Simulation summary

When β-UO3 in P21 is calculated with PBE+D3, the average volume per atom is 15.5 Å³ per atom. When UO3 (Pm-3m) is measured, the volume is 18.06 Å³/atom (diffraction).

When rock-salt VN is calculated with r²SCAN+D4, the average volume per atom is 8.8 Å³ per atom. When it is measured, the volume is 8.79 Å³/atom (diffraction).

We ran r²SCAN+D4 on zinc-blende GaSb in F-43m and found that its average volume per atom is 28.4 Å³ per atom.

When BaZnF4 in Cmc21 is calculated with optB86b-vdW, the average volume per atom is 14.9 Å³ per atom. As measured, it has a volume of 14.93 Å³/atom (290 K, diffraction).

We ran PBE+D3 on Fe3Al in Fm-3m and found that its average volume per atom is 11.5 Å³ per atom.

When ilmenite NaBiO3 is calculated with r²SCAN0, the average volume per atom is 13.9 Å³ per atom. In experiments on it, the volume is 14.30 Å³/atom (diffraction).

When β-Nb3Br8 is calculated with MS2, the average volume per atom is 27.4 Å³ per atom. Measurements on Nb3Br8 (R-3m) find a volume of 25.64 Å³/atom (diffraction).

We ran PBE on Magnéli phase Ti4O7 and found that its average volume per atom is 10.8 Å³ per atom. In the lab, it shows a volume of 10.56 Å³/atom (diffraction).

We ran vdW-DF-cx on GdPd3 in Pm-3m and found that its average volume per atom is 17.0 Å³ per atom. When it is measured, the volume is 16.98 Å³/atom (diffraction).

We ran vdW-DF2 on orthorhombic Cd2SnO4 and found that its average volume per atom is 14.0 Å³ per atom. In experiments on Cd2SnO4 (Pbam), the volume is 12.51 Å³/atom (diffraction).

We ran r²SCAN+D4 on rhombohedral PrAlO3 and found that its average volume per atom is 10.7 Å³ per atom. Experimentally, it has a volume of 10.78 Å³/atom (diffraction).

When rock-salt LaP is calculated with RPBE, the average volume per atom is 28.4 Å³ per atom. As measured, LaP (Fm-3m) has a volume of 27.18 Å³/atom (diffraction).

When C in Fd-3m is calculated with vdW-DF-cx, the average volume per atom is 5.7 Å³ per atom. In the lab, it shows a volume of 5.67 Å³/atom (diffraction).

When La3CuGeSe7 in P63 is calculated with revPBE, the average volume per atom is 26.9 Å³ per atom. In the lab, it shows a volume of 25.46 Å³/atom (diffraction).

When K2AgVS4 in Fddd is calculated with LAK, the average volume per atom is 26.7 Å³ per atom. As measured, it has a volume of 26.18 Å³/atom (diffraction).

We ran RPBE on C15 YFe2 in Fd-3m and found that its average volume per atom is 16.8 Å³ per atom.